[r2SCAN meta-GGA] Rb3ZnH5 (I4/mcm): theoretical density = 3.05 g/cm^3, energy above the lowest-energy combination of other phases = 0 meV per atom, cohesive energy per atom = 2.02 eV atom⁻¹
[r2SCAN+rVV10] PdTlPb (F-43m): atomic volume = 24.3 Å³/atom
[r2SCAN] CuGaO2 with Li impurities at 10^20.7 cm⁻³, obtained under growth conditions of T = 1100 °C, anion share 1 and Cu share 1: acceptor ionisation energy = 0.452 eV, thermodynamic supersaturation = 0.544 eV
[r2SCAN meta-GGA] melilite-type Ca2ZnSi2O7: surface energy weighted by Wulff facet area fractions = 1.07 J/m^2, fraction of the Wulff shape covered by the predominant {hkl} family = 54 %, flatness of the equilibrium crystal shape = 1.45, elongation of the Wulff polyhedron = 1, sphericity Ψ of the equilibrium particle shape = 0.93, formation energy at a particle size of 5 nm = -2.887 eV atom⁻¹
[r2SCAN meta-GGA] BaNiGe (Pnma), (0 0 1) facet, no spin: surface energy = 0.56 J/m^2
[HSE06 hybrid DFT] Ag3SI (R3): calculated minimum direct band gap = 2.00 eV; vs experiment: Ag3SI (α, Im-3m): optical gap = 1.47 eV (298 K, quenched, photoacoustic spectroscopy)
[PBEsol] Si: the Si(001) surface with 1 C, 1 Ge and 1 H added, structure 6aadfc: total energy change from the initial state = -4.12 eV
[HSE06 defect energies with mass action] niobium-doped MoS2 with a dopant concentration of 10^19.3 cm⁻³, grown at 700 °C and anion share 0.3 (remark: an upper limit): log₁₀(compensating charge density/cm⁻³) = 12
[r2SCAN+rVV10] Rb2Cd2O3 (C2/m): ΔH_f = -1.28 eV atom⁻¹
[DFT-LDA] CaBeO2 (I-42d), compare: mixture: volume V calculated within the local density approximation (LDA) = 9.62 Å³/atom, energy of formation ΔE_f (DFT-LDA) = -3.038 eV atom⁻¹
[r2SCAN meta-GGA] RbYO2 (I-42d): atomic volume = 21.8 Å³/atom
[r2SCAN+rVV10] BeNiF6 (P1): magnetic moment per atom = 0.00 μB/atom
[r2SCAN meta-GGA] Tl2Ta2O7 (Fd-3m), (1 1 0) facet, another cut: surface energy = 1.15 J/m^2
[r2SCAN meta-GGA] L12 TiAl3 (Pm-3m), helium interstitial defect (He_i): binding energy of a single interstitial He atom = -3.37 eV, partial atomic volume of a single added He atom = 8.6 Å3, net cell magnetic moment change ΔM for one added He atom = 0.00 μB
[r2SCAN meta-GGA] Si3BC3P (P3m1): cohesive energy per atom = 6.07 eV atom⁻¹
[r2SCAN meta-GGA] TbNiBN (P4/nmm): atomic volume = 11.4 Å³/atom
[HSE06 hybrid DFT] NbOCl2 (C2): calculated VBM–CBM gap = 1.85 eV
[r2SCAN+rVV10] ordered W0.25Mo0.75Se2 (P63/mmc): calculated minimum direct band gap = 1.31 eV
[r2SCAN meta-GGA] matlockite-type BaClF (P4/nmm): atomic volume = 23.4 Å³/atom; vs experiment: volume = 23.25 Å³/atom (diffraction)
[r2SCAN+rVV10] perovskite-type YRh3B (Pm-3m): ΔH_f = -0.82 eV atom⁻¹
[r2SCAN meta-GGA] SrCa4O5 (I4/m): magnetic moment per atom = 0.00 μB/atom
[r2SCAN] gallium-doped GeO2 with a dopant concentration of 10^15.1 cm⁻³, annealed at 950 °C after growth at 950 °C, an anion share of 1 and a hydrogen partial pressure of 10^0 bar (remark: hydrogen from H2 or its compound with the anion, whichever gives it the lower chemical potential; an upper limit): log₁₀(compensating charge density/cm⁻³) = 12
[r2SCAN+rVV10] Ba3NPo (Pm-3m), (2 1 0) facet: surface energy = 0.38 J/m^2
[r2SCAN+rVV10] MgInIO6 (P42nm): ΔH_f = -1.46 eV atom⁻¹